First-principles data

IrCu₂O₅ (C2/c) was studied in DFT-r2SCAN, where its enthalpy of formation equals -0.69 eV atom⁻¹. In experiments on PbTe (Fm-3m), the formation enthalpy is -70.6 kJ/mol (at 298 K). Within r2SCAN+rVV10, rock-salt lead telluride (non-spin-polarized) is found to have an enthalpy of formation of -0.49 eV atom⁻¹. Zr₂AsSe (P4/mmm) was studied in DFT-r2SCAN, where its enthalpy of formation equals -1.22 eV atom⁻¹. Within DFT-r2SCAN, NbON (Pca21) is found to have an enthalpy of formation of -1.94 eV atom⁻¹. Cs7Cu7O12(O2)2 (P-1) was studied in r2SCAN+U, where its enthalpy of formation equals -1.00 eV atom⁻¹. OsAs2P2 (P21/c) was studied in DFT-r2SCAN, where its enthalpy of formation equals -0.26 eV atom⁻¹. AuCuDy₂Sr₂Te₆ (P2₁/m) was studied in r2SCAN+rVV10, where its enthalpy of formation equals -1.40 eV atom⁻¹. Within r2SCAN+U, Fe₅O₈ (Cc) is found to have an enthalpy of formation of -1.55 eV atom⁻¹. Within DFT-r2SCAN, FeAl3Si2 (Pbcn) is found to have an enthalpy of formation of -0.15 eV atom⁻¹. Within DFT-r2SCAN, Pd₆O₃BrCl₅ (I4̄m2) is found to have an enthalpy of formation of -0.58 eV atom⁻¹. BS (boron monosulfide) (P2/m) was studied in optB86b-vdW, where its enthalpy of formation equals -0.43 eV atom⁻¹. BiAgTe₃ (R3̄m) was studied in r2SCAN+D4, where its enthalpy of formation equals -0.09 eV atom⁻¹. CsTlCu2O2 (P-4m2) was studied in r2SCAN+U, where its enthalpy of formation equals -0.87 eV atom⁻¹. Within r2SCAN+rVV10, Y₃Ca₅Te₈ (P4/mmm) is found to have an enthalpy of formation of -1.78 eV atom⁻¹. Within r2SCAN+U, Mg₃CuO₄ (I4/mcm) is found to have an enthalpy of formation of -2.47 eV atom⁻¹. Within DFT-PBEsol, Y₄BS₃ (Pm3̄m) is found to have an enthalpy of formation of -1.71 eV atom⁻¹. Zr₂Be₂Ba₄NaB₆O₁₈Cl₃ (P4₂nm) was studied in DFT-r2SCAN, where its enthalpy of formation equals -2.94 eV atom⁻¹. Within r2SCAN+rVV10, SnGa₃LiP₄ (P3m1) is found to have an enthalpy of formation of -0.45 eV atom⁻¹. Within DFT-HSE06, Ca3Hf2O7 (Cmc21) is found to have an enthalpy of formation of -3.37 eV atom⁻¹. Measurements on GeSe (Pnma) find a formation enthalpy of -50.3 kJ/mol (298.15 K). Within HSEsol, cubic germanium selenide is found to have an enthalpy of formation of -0.18 eV atom⁻¹. Os₄SrB₄ (P4₂/n) was studied in DFT-r2SCAN, where its enthalpy of formation equals -0.28 eV atom⁻¹. Zn₂Cu₄Ca (Pnma) was studied in DFT-r2SCAN, where its enthalpy of formation equals -0.14 eV atom⁻¹. Within DFT-r2SCAN, Mg₄Cs₉P₄ (Cmmm) is found to have an enthalpy of formation of -0.52 eV atom⁻¹. Rh₂BaB₂ (I4/mmm) was studied in DFT-r2SCAN, where its enthalpy of formation equals -0.58 eV atom⁻¹. Within DFT-r2SCAN, Mg₂SrP₂ (P3̄m1) is found to have an enthalpy of formation of -1.16 eV atom⁻¹. Within DFT-HSE06, Be₄ZnTe₄Se (R3m) is found to have an enthalpy of formation of -0.58 eV atom⁻¹. Experimentally, Ca3N2 (Ia-3) has a formation enthalpy of -0.893 eV/atom (298 K). Within DFT-r2SCAN, Ca₃N₂ (calcium nitride) (C2/m) is found to have an enthalpy of formation of -0.91 eV atom⁻¹. Within optB86b-vdW, PaGeTe (P4/nmm) is found to have an enthalpy of formation of -0.70 eV atom⁻¹. Within DFT-r2SCAN, SnPd₅Mn₂ (Pbam) is found to have an enthalpy of formation of -0.52 eV atom⁻¹. MgNdSb₂ (Pbcm) was studied in optB86b-vdW, where its enthalpy of formation equals -0.76 eV atom⁻¹. LiGaO₂ (lithium gallate) (Pna2₁) was studied in r2SCAN+U, where its enthalpy of formation equals -2.29 eV atom⁻¹. NaTe₂ (I4/mmm) was studied in r2SCAN+rVV10, where its enthalpy of formation equals -0.54 eV atom⁻¹.